First-principles data

Q: What does r²SCAN give for orthorhombic AlAu6Ga2Sr3Zn3 (space group F222, No. 22)?
A: The formation energy per atom is -0.61 eV atom⁻¹.

Q: What does GGA-PBEsol give for the (100) orthorhombic CrMnO8Sb2 surface (space group Cmmm, No. 65) (9.6 Å film) (remark: not the ground state; doubtful: this method may have relaxed the cell to another structure than the given one)?
A: The surface energy γ is 0.93 J/m².

Q: What does GGA-PBEsol give for trigonal Ba3CrNbO9Ta (space group P3m1, No. 156) (remark: doubtful: the cell and its end members may not have kept one structure)?
A: The formation energy referenced to the P-3m1 phases of Ba3Ta2CrO9 and Ba3Nb2CrO9 is -2.170 meV atom⁻¹.

Task: estimate the MACE-MPA-0 (machine-learned potential) result for a neutral chlorine vacancy in cubic AgCl6Cs2Lu (space group Fm-3m, No. 225) (40-atom cell, from the pure elements).
Answer: formation energy E_f 3.30 eV

Q: What does GGA-PBEsol give for orthorhombic CN3SiTi5 (space group Imm2, No. 44)?
A: The bulk modulus K is 221 GPa.

Q: What does r²SCAN give for Sc substituting for Zr in ZrNiAl (space group P-62m) (1 in 9)?
A: The a-axis lattice constant is 6.872 Å, the c-axis length is 3.479 Å, the doped-site bond distance d_avg, averaged over the 11 nearest neighbours is 2.879 Å and the volumetric strain based on volume per atom is -0.107 %.

Task: estimate the HSE06 result for a tin-for-aluminum substitution (site 3 of 3) in tetragonal Al5Ir4Nb (space group P4/mmm, No. 123) (1 in 20).
Answer: energy of substitution 3.36 eV

Q: What does r²SCAN give for the (001) orthorhombic Rh3TiZr2 surface (space group Immm, No. 71) (7.3 Å film)?
A: The D(E) averaged from about 0.2 eV below to about 0.2 eV above E_F is 0.629 states/eV per atom.

Task: estimate the PET-OMat-S (machine-learned potential) result for a zinc-for-cobalt substitution in tetragonal AgBa2CoN (space group P4/mmm, No. 123) (1 in 6) (remark: doubtful: the cells may differ in a second way, such as a distortion that only some of them made, so their differences needn't come from the stated change).
Answer: energy of substitution 0.73 eV

Task: estimate the r²SCAN result for the (100) monoclinic AgCl6InK surface (space group C2, No. 5) (13.8 Å film).
Answer: electron affinity (EA) 6.73 eV

Q: What does EAM (force field) give for rhombohedral Al2Co2Ti (space group R3m, No. 160) (remark: doubtful: it relaxed to a cell whose proportions differ from the given one's by over 8%; without LO-TO splitting)?
A: The highest optical phonon frequency at Γ is 298 cm-1.

Task: estimate the GGA-PBEsol result for rhombohedral Ag2BiHg6O12Sb (space group R-3, No. 148).
Answer: G_VRH 17.20 GPa, Hill-averaged Young's modulus 46.67 GPa, maximum zone-centre phonon frequency ω_max of the modelled cell 642.3 cm-1 and speed of sound (longitudinal, polycrystalline) 2.865 km s⁻¹

Q: What does PBEsol+SOC give for trigonal Np2Rh9Ta (space group P-3m1, No. 164)?
A: The magnetization M is 0.19 μB per atom.

Q: What does MACE-MPA-0 (machine-learned potential) give for the (100) surface of AuAsO4 (space group I-4) (12.1 Å film)?
A: The surface energy γ is 0.29 J/m².

Task: estimate the HSE06 result for a titanium-for-niobium substitution in cubic NbNi2 (space group Fd-3m, No. 227) (1 in 8) (remark: doubtful).
Answer: net μ_spin per cell 14.75 μ_B and largest atomic spin magnetic moment 0.712 μ_B

Q: What does r²SCAN give for the (100) monoclinic Br4Cs2Pb surface (space group C2/m, No. 12) (6.2 Å film)?
A: The surface energy γ is 0.17 J/m².

Q: What does GGA-PBEsol give for neutral antisite aluminum on the rhodium sublattice in rhombohedral Al4CoRhRu2 (space group R-3m, No. 166) (32-atom cell, from the pure elements)?
A: The formation energy E_f is 1.62 eV.

Task: estimate the HSE06 result for monoclinic AsB3NP (space group Cm, No. 8).
Answer: D(E) averaged from about 0.4 eV below to about 0.4 eV above E_F 0.044 states/eV per atom

Task: estimate the HISS result for a phosphorus-for-tellurium substitution in monoclinic CuSc4Te (space group P2_1/m, No. 11) (12.5% P).
Answer: D(E) averaged from about 0.4 eV below to about 0.4 eV above E_F 0.605 states/eV per atom

Q: What does HSE06 give for trigonal HgS3TeZn3 (space group P3m1, No. 156)?
A: The calculated band-gap energy is 0.72 eV.

Q: What does PET-MAD-S 1.6 (machine-learned potential) give for hexagonal NSSc2 (space group P6_3/mmc, No. 194) (remark: without LO-TO splitting)?
A: The highest optical phonon frequency at Γ is 449 cm-1.

Q: What does HSE06 give for a carbon-for-nitrogen substitution (site 5 of 5) in monoclinic HfN5NbZr3 (space group Cm, No. 8) (1 in 15)?
A: The D(E) averaged from about 0.4 eV below to about 0.4 eV above E_F is 0.274 states/eV per atom.

Q: What does r²SCAN give for Y2Hf3TiRh6 (space group I4mm)?
A: The D(E) averaged from about 0.4 eV below to about 0.4 eV above E_F is 0.686 states/eV per atom and the formation energy referenced to the P4/mmm phases of YHf2Rh3 and YTi2Rh3 is 8.403 meV atom⁻¹.

Task: estimate the r2SCAN+D4+SOC result for a neutral selenium vacancy (site 2 of 2) in monoclinic SSe2 (space group P2_1, No. 4) (48-atom cell, S-rich) (remark: doubtful: it includes the strain energy of another functional's geometry).
Answer: formation energy E_f 1.47 eV

Q: What does r²SCAN give for rhombohedral CoIrLa6 (space group R-3, No. 148)?
A: The D(E) averaged from about 0.2 eV below to about 0.2 eV above E_F is 0.975 states/eV per atom.

Q: What does MACE-MPA-0 (machine-learned potential) give for orthorhombic CrFePd5Pt (space group Amm2, No. 38)?
A: The bulk modulus K is 175 GPa.

Task: estimate the GGA-PBEsol result for the (101) surface of MgTi2Ir2 (space group P4/mbm) (10.9 Å film).
Answer: surface energy γ 2.16 J/m²

Task: estimate the B1WC result for a substitutional iron atom in diamond cubic Si (space group Fd-3m, No. 227) (1 in 32).
Answer: calculated max. energy gap near E_F 1.236 eV and calculated ε(lowest unoccupied) − ε(highest occupied) 1.236 eV
Experimentally, undoped Si (diamond cubic, Fd-3m) has a band gap of 1.1 eV.

Task: estimate the r2SCAN+D3(BJ) result for a two-dimensional crystal of monoclinic S4SnZr (space group C2/m, No. 12) (2 layers).
Answer: CBM effective mass 0.73 m₀

Task: estimate the r2SCAN+SOC result for neutral antisite yttrium on the antimony sublattice (site 2 of 3) in monoclinic AsSb5Y6 (space group C2/m, No. 12) (36-atom cell, from the pure elements) (remark: doubtful: it includes the strain energy of another functional's geometry).
Answer: formation energy E_f 5.07 eV

Task: estimate the LDA result for Ca2AgIn5 (space group I4/mmm).
Answer: D(E) averaged from about 0.4 eV below to about 0.4 eV above E_F 0.488 states/eV per atom

Task: estimate the GGA-PBEsol result for a neutral tungsten vacancy in monoclinic Ge3MoSiW (space group Cm, No. 8) (36-atom cell, from the pure elements).
Answer: formation energy E_f 1.89 eV